Simulation summary

FeMnNi₆ (P4/mmm, #123) by PBE → unit-cell parameter a 3.559 angstrom, lattice parameter c 7.108 angstrom, density ρ 8.538 g cm⁻³, mean nearest-neighbour distance 2.499 angstrom
BeGaPt₂ (Fm3̄m, #225) by optB88-vdW → cell volume per atom 14 A^3/atom
BaSrTi2O6 (P4/mmm) by SevenNet-0 (machine-learned potential) → cell volume per atom 13 A^3/atom
O₄TiZr (I4̄m2, #119), -2% biaxial strain in the (001) plane by rigid-ion Morse (force field) (remark: without LO-TO splitting) → highest optical phonon frequency at Γ 1016 cm-1; vs experimental value: unstrained O4TiZr (zirconium titanate, Zr/Ti disordered, Pbcn): highest zone-centre phonon = 790 cm⁻¹ (powder, Raman spectroscopy)
K2SrNiN6O12 (Fm-3), at 1.5 GPa by r²SCAN → unit-cell parameter a 10.31 angstrom, density ρ 3.033 g cm⁻³, mean nearest-neighbour distance 1.514 angstrom, smallest first-neighbour distance of potassium 2.987 angstrom, maximum distance from K to its first-shell neighbors 2.987 angstrom, volume change -3.312 %; vs experimental value: K2SrNiN6O12 (Fm-3) at ambient pressure: a = 10.49 Å
CHfN₂Ti₂ (P3m1, #156), on the lattice of HfZr2CN2 by r²SCAN → mean nearest-neighbour distance 2.276 angstrom, mean distance between the titanium site and the 6 closest atoms 2.289 angstrom
GeO₁₂Si₂Sn₃ (P2, #3), at 10 GPa by r²SCAN → m_e* 0.34 m0
BaO₆SrZr₂ (P4/mmm, #123) by PBEsol (remark: without LO-TO splitting) → highest optical phonon frequency at Γ 757 cm-1
Al₇As₂Sb₅ (R3m, #160) by PBE → density ρ 3.971 g cm⁻³, mean nearest-neighbour distance 2.603 angstrom, unit-cell parameter a 4.309 angstrom, lattice parameter c 73.91 angstrom, mean distance between the aluminum site and the 4 closest atoms 2.640 angstrom
CdCl₆Ti, two-dimensional (2D) nanosheet, +1.6% biaxial strain in its plane by PBEsol → calculated minimum direct energy gap 2.047 eV
H₆LiNaSi (F4̄3m, #216) by PET-OMAD-S (machine-learned potential) → modulus of rigidity (Hill average) 23.23 GPa, Hill-averaged Young's modulus 55.92 GPa, elastic constant C11 65.64 GPa, elastic constant C12 14.36 GPa, elastic constant C44 21.75 GPa, VRH Poisson's ratio 0.204
Cd₂SeTe (P3m1, #156), -0.8% biaxial strain in the (0001) plane by HSE06 → calculated energy gap 1.1 eV